DFT results

HfO$_8$Sn$_3$ [P2, no. 3] by DFT-PBEsol => atomic volume 12 A^3/atom
In5N2P2As [R3m], +2.4% biaxial strain in the (0001) plane by DFT-r2SCAN => atomic volume 23 A^3/atom
CrB-type tantalum monoboride, -0.8% biaxial strain in the (001) plane by DFT (LDA) => atomic volume 11 A^3/atom [measured: unstrained TaB (Cmcm): volume 11.21 Å³/atom (diffraction)]
NbSi [P2$_1$3, no. 198] by DFT-PBEsol => atomic volume 16 A^3/atom
alpha-magnesium sesquicarbide by BEEF-vdW => atomic volume 13 A^3/atom
AsAuCa [Cmcm, no. 63] by SevenNet-l3i5 (machine-learned potential) => atomic volume 23 A^3/atom
GaInMgO$_4$ [R3m, no. 160], -2% biaxial strain in the (0001) plane by SevenNet-l3i5 (machine-learned potential) => atomic volume 12 A^3/atom
Mn$_3$Si$_4$ [I4/mmm, no. 139] by PET-OMat-S (machine-learned potential) => atomic volume 11 A^3/atom
Cd4ZnSeTe4 [R3m] by r2SCAN+rVV10 => atomic volume 32 A^3/atom
Sn4BN3 [Pm-3m] by DFT-r2SCAN => atomic volume 14 A^3/atom
Al$_2$CaLaSi$_2$ [P$\bar{3}$m1, no. 164] by DFT-PBEsol => atomic volume 22 A^3/atom
GaAlP2 [I-42d] by PET-OMAD-S (machine-learned potential) => atomic volume 20 A^3/atom
MoS$_4$Se$_2$W$_2$ [P$\bar{6}$m2, no. 187] by r2SCAN+D3(BJ) => atomic volume 19 A^3/atom
Hg$_3$Se$_2$Te [Imm2, no. 44] by DFT-HSE06 => atomic volume 31 A^3/atom
AlGa$_2$InP$_4$ [Pm, no. 6] by GFN1-xTB (tight binding) => atomic volume 23 A^3/atom
magnesium metastannate [Cmcm, no. 63] by DFT-r2SCAN => atomic volume 11 A^3/atom
AgPd$_2$Sn [Fm$\bar{3}$m, no. 225] by MACE-MPA-0 (machine-learned potential) => atomic volume 17 A^3/atom
PtSn$_3$Sr [Fmm2, no. 42] by DFT-PBEsol => atomic volume 26 A^3/atom
Bi$_2$Ca$_2$GePd$_4$Si [Amm2, no. 38] by DFT-r2SCAN => atomic volume 21 A^3/atom
CsP$_4$RbV$_2$ [F$\bar{4}$3m, no. 216] by optB88-vdW => atomic volume 33 A^3/atom
CaHgO2 [R-3m] by DFT-r2SCAN => atomic volume 17 A^3/atom
half-Heusler AsCoTi, at 12 GPa by PET-OMat-S+D3(BJ) (machine-learned potential) => atomic volume 13 A^3/atom
AuBO$_2$ [Fmmm, no. 69] by DFT-HSE06 => atomic volume 14 A^3/atom
Si$_2$Sn [I4$_1$/amd, no. 141], -0.75% biaxial strain in the (001) plane by DFT-PBEsol => atomic volume 24 A^3/atom
HgPb$_3$Se$_2$Te$_2$ [R$\bar{3}$m, no. 166] by GFN1-xTB (tight binding) => atomic volume 27 A^3/atom
Au$_4$CaSb$_2$ [R$\bar{3}$m, no. 166] by DFT-HSE06 => atomic volume 22 A^3/atom
C$_5$GeSi$_5$Sn [P3m1, no. 156], +0.8% biaxial strain in the (0001) plane by DFT-r2SCAN => atomic volume 13 A^3/atom
Na3Ca3P2Sb [P-62m] by DFT-PBEsol => atomic volume 24 A^3/atom
SSc$_2$ [I4/mmm, no. 139] by PET-OMAD-S (machine-learned potential) => atomic volume 17 A^3/atom
KLi$_2$S$_2$SbSe$_2$ [Fmm2, no. 42] by DFT-PBEsol => atomic volume 25 A^3/atom
O$_8$P$_2$SrTi [C2/m, no. 12] by HSE12s => atomic volume 13 A^3/atom [measured: O8P2SrTi (C2/c): volume 12.90 Å³/atom (293 K, diffraction)]
C$_6$NbTi$_5$ [P$\bar{3}$m1, no. 164], -1.5% uniaxial strain along [0001] by r2SCAN+SOC => atomic volume 10 A^3/atom